Compound  Symmetry  System  Functional  Result  observed
CsCl-type OsHf  -  -  DFT (PBEsol)  ν (Hill average) 0.280; longitudinal sound velocity v<sub>l</sub> (polycrystalline) 4.754 km s⁻¹; polycrystalline transverse sound velocity 2.629 km s⁻¹; elastic Debye temperature θ<sub>D</sub> 341.3 K  -
rhombohedral ordered GaP<sub>0.2</sub>Sb<sub>0.8</sub>  R3m  -  DFT (PBE)  formation enthalpy -0.16 eV per atom  -
β-MnO<sub>2</sub>  P4<sub>2</sub>/mnm  ε_[110] = +2.25%, uniaxial  DFT (PBEsol)  density of electronic states g(E) within roughly 0.2 eV on either side of the Fermi level 0.255 states/eV per atom; maximum spin magnetic moment on a single atom 2.174 Bohr magnetons; E(ε) − E(0) 6.306 meV per atom; longitudinal stress in uniaxial tension (+) or compression (−) 9.759 GPa  unstrained MnO2 (rutile, P42/mnm): ordered moment 2.34 μB (for Mn, neutron scattering)
rhombohedral TiZnBr<sub>6</sub>  R-3  -  DFT (PBEsol)  calculated minimum vertical band gap 1.236 eV  -
hexagonal ordered ScIn<sub>0.5</sub>Al<sub>0.5</sub>O<sub>3</sub>  P-6m2  -  DFT (r2SCAN)  electron effective mass m* 0.60 mₑ  -
cubic CdO  Fm-3m  -  SevenNet-0 (machine-learned potential)  cell volume per atom 13.7 Å3/atom  volume 12.95 Å³/atom (diffraction)
tetragonal Mo<sub>2</sub>CuCo  P4/mmm  -  DFT (LDA)  density of electronic states g(E) within roughly 0.2 eV on either side of the Fermi level 1.000 states/eV per atom; mean Fermi velocity ⟨v<sub>F</sub>⟩ 3.505 10⁵ m/s  -
trigonal ZnS  P3m1  -  DFT (PBE)  cell volume per atom 20.2 Å3/atom  ZnS (16-layer polytype, P63mc): volume 19.78 Å³/atom (diffraction)
CdMnCl4  -  sheet, +2% uniaxial strain in its plane, at right angles to a shortest lattice vector  PBE+U  ionisation energy 7.25 eV  -
spinel CdY<sub>2</sub>S<sub>4</sub>  -  at 0.5 gigapascals  DFT (PBEsol)  cell volume per atom 24.5 Å3/atom  -
rhombohedral Ru<sub>4</sub>CSi<sub>3</sub>  R3  -  PET-OMAD-S (machine-learned potential)  lowest q = 0 optical phonon frequency ν<sub>opt</sub> (minus sign if imaginary) 154.6 1/cm  -
tetragonal NiCo<sub>2</sub>Nb  P4/mmm  -  DFT (PBE)  density ρ 8.855 g cm⁻³; mean nearest-neighbour (NN) spacing 2.507 angstrom; lattice parameter a 2.671 angstrom; mean Ni-site bond distance (CN = 8) 2.452 angstrom  -
orthorhombic TiWHfN<sub>3</sub>  Imm2  -  DFT (LDA)  calculated bandgap 0.00 eV  -
cubic ordered Sn<sub>0.625</sub>Si<sub>0.375</sub>  P-43m  -  DFT (PBEsol)  lattice parameter a 6.130 angstrom; density ρ 4.886 g cm⁻³; mean nearest-neighbour (NN) spacing 2.638 angstrom  -
fcc Ni  -  -  DFT (PBE)  magnetization M 0.61 μB/atom  saturation moment per atom 0.61 μB (fcc, 0 K)
Cr<sub>2</sub>CdSe<sub>4</sub> spinel  -  ε = +2% along [111], all other strain components zero  DFT (r2SCAN)  magnetization M 0.86 μB/atom  unstrained Cr2CdSe4 (spinel, Fd-3m): saturation moment per atom 0.803 μB